## Ca2Si [Fm-3m]
AFQMC on cohesion (against r²SCAN) results
auxiliary-field quantum Monte Carlo correction to the cohesive energy: -0.21 eV/atom

## La1 Pt1 Si1 [Imm2]
r²SCAN results
magnetic moment: 0.00 μ_B/atom

## beta-Co(OH)2
r²SCAN+rVV10 results
highest magnetic moment on any atom: 2.59 μB
magnetization: 0.00 T
E(lowest non-FM order) − E(FM): -2 meV per magnetic atom

## H6 Mg1 Ni11 [P-3m1]
GGA-PBE results
D_calc: 7.58 g/cm^3
decomposition energy (negative if stable): 55 meV atom⁻¹
atomisation energy per atom: 3.75 eV/atom
density of states at the Fermi level: 0.89 per eV per atom

## As6 Fe5 Ni1 [C2/m]
r²SCAN results
V/N: 14.5 Å³/atom

## NaMn2O4 [Imma]
r²SCAN results
magnetic moment: 0.00 μ_B/atom

## ordered Fe3Ga0.5Al0.5 [P4/mmm], transition: Curie
PBE force theorem, Monte Carlo results
Curie temperature T_C from force-theorem exchange parameters: 1309 K

## Ba1 Cd1 O1 S1 [P6_3mc]
HSE results
calculated E_gap: 3.03 eV

## F4 Mg1 Sn1 [C2]
r²SCAN+rVV10 results
magnetic moment: 0.00 μ_B/atom

## Ag1 Cl6 Tc1 [C2/c]
r²SCAN+rVV10 results
V/N: 22.5 Å³/atom

## Li2 Na1 Ta1 Te4 [P-42m]
HSE results
calculated E_gap: 2.42 eV

## F2 O2 S1 [P4_12_12]
r²SCAN+D4 results
V/N: 14.7 Å³/atom

## Ge1 Y2 Zn1 [Pmc2_1]
r²SCAN results
D_calc: 5.64 g/cm^3
atomisation energy per atom: 4.14 eV/atom
density of states at the Fermi level: 0.491 per eV per atom

## RbOH·2H2O [I4mm]
r²SCAN+rVV10 results
V/N: 9.4 Å³/atom

## Cs1 I5 Tl4 [P4/mmm]
r²SCAN results
r2SCAN electronic dielectric constant: 5.55

## Cu1 Ga3 Nb2 [Cmcm]
r²SCAN results
magnetic moment: 0.00 μ_B/atom

## Au1 O4 Pb2 Rb1 [P4mm]
HSE results
calculated E_gap: 2.75 eV

## Be2 Mg1 N2 [P-3m1]
r²SCAN+rVV10 results
E_f: -1.26 eV/atom

## rutile CrO2 [P4_2/mnm]
GGA-PBE results
D_calc: 4.83 g/cm^3
decomposition energy (negative if stable): -30 meV atom⁻¹
atomisation energy per atom: 5.36 eV/atom
density of states at the Fermi level: 0.21 per eV per atom
measured: density 4.83 g/cm³ (rutile), cohesive energy 5.16 eV per atom

## ThUCl8 [I-4]
r²SCAN+U results
V/N: 26.7 Å³/atom

## B2 P2 Ti2 W1 [P6_3/mmc], non-spin-polarized
r²SCAN results
shear modulus G: 176 GPa
modulus of elasticity: 414 GPa

## Ba1 F4 Mn1 [Cmc2_1]
r²SCAN+rVV10 results
V/N: 15.5 Å³/atom
measured: volume 15.93 Å³/atom (255 K, diffraction)

## Ba7 Br1 Cl1 F12 [P-6]
r²SCAN results
E_f: -4.00 eV/atom

## Ca1 F6 Hf1 [Fm-3m]
G0W0 with the Bethe-Salpeter equation (from r²SCAN) results
calculated G0W0+BSE optical gap: 9.60 eV
lowest direct exciton energy (G0W0+BSE): 9.60 eV
calculated excitonic binding energy entering the optical bandgap: 2.33 eV